Calculated properties

* GdZnGe (P63/mmc): r²SCAN E_form -0.75 eV atom⁻¹
* RhCuGa2 (Fm-3m): r²SCAN E_form -0.33 eV atom⁻¹
* Zr7N8 (P-1): r2SCAN+rVV10 E_form -1.96 eV atom⁻¹
* CZTS (I-4): r2SCAN+rVV10 E_form -0.57 eV atom⁻¹; vs experiment: formation enthalpy = -468 kJ/mol, or -0.606 eV per atom (at 298 K, by reaction calorimetry from simple sulphides)
* CuHgSI (Pna21): r²SCAN E_form -0.29 eV atom⁻¹
* Cu2HfIn (Fm-3m): r²SCAN E_form -0.22 eV atom⁻¹
* copper tungsten selenide (I-42m): vdW-DF-cx E_form -0.25 eV atom⁻¹
* ψ-Au3In2: vdW-DF-cx E_form -0.15 eV atom⁻¹
* LiLa4GaO8 (Cmmm): HSE E_form -3.07 eV atom⁻¹
* La3Ni4As4 (Immm): r²SCAN E_form -1.05 eV atom⁻¹
* BiInSe3 (P21/m): r2SCAN+rVV10 E_form -0.55 eV atom⁻¹
* ordered AlSb0.5P0.5 (I-42d): r2SCAN+rVV10 E_form -0.45 eV atom⁻¹
* AgZnInTe3 (Cm): HSE E_form -0.47 eV atom⁻¹
* iron cordierite Fe2Al4Si5O18: r2SCAN+U E_form -2.99 eV atom⁻¹; vs experiment: formation enthalpy = -8471 kJ/mol (ferrocordierite, 298 K)
* Pt2SnBi (P-6m2): r²SCAN E_form -0.41 eV atom⁻¹
* TiVGeC (P-3m1): r²SCAN E_form -0.71 eV atom⁻¹
* chalcopyrite BeSiAs2 (I-42d): HSEsol E_form -0.31 eV atom⁻¹
* Pt3Se4 (P2/m): r²SCAN E_form -0.24 eV atom⁻¹
* N2O (Pnma): rev-vdW-DF2 E_form 0.02 eV atom⁻¹
* CuGaSnS4 (Imma): r2SCAN+rVV10 E_form -0.59 eV atom⁻¹
* CuPt2Se4 (P2/m): r2SCAN+rVV10 E_form -0.37 eV atom⁻¹
* Zr2O (P312): r²SCAN E_form -1.96 eV atom⁻¹
* MnH6C2P2O6 (P-1): r²SCAN E_form -1.30 eV atom⁻¹
* ordered AlSb0.25As0.75 (P-43m): HSEsol E_form -0.49 eV atom⁻¹
* Sc7Ga2Te2 (Imm2): r2SCAN+rVV10 E_form -0.81 eV atom⁻¹
* In2AlP3 (Imm2): r²SCAN E_form -0.49 eV atom⁻¹
* Sr2Au3As (Fmmm): GGA-PBEsol E_form -0.77 eV atom⁻¹
* Sr2Zr7O16 (R-3): r2SCAN+rVV10 E_form -3.75 eV atom⁻¹
* K4Bi2O5 (P-1): r²SCAN E_form -1.51 eV atom⁻¹
* InSnO3 (P-31m): r²SCAN E_form -1.69 eV atom⁻¹
* Sm3Cu4Ge4 (Immm): r²SCAN E_form -0.68 eV atom⁻¹
* CaCu5-type SrCu5 (P6/mmm): r²SCAN E_form -0.05 eV atom⁻¹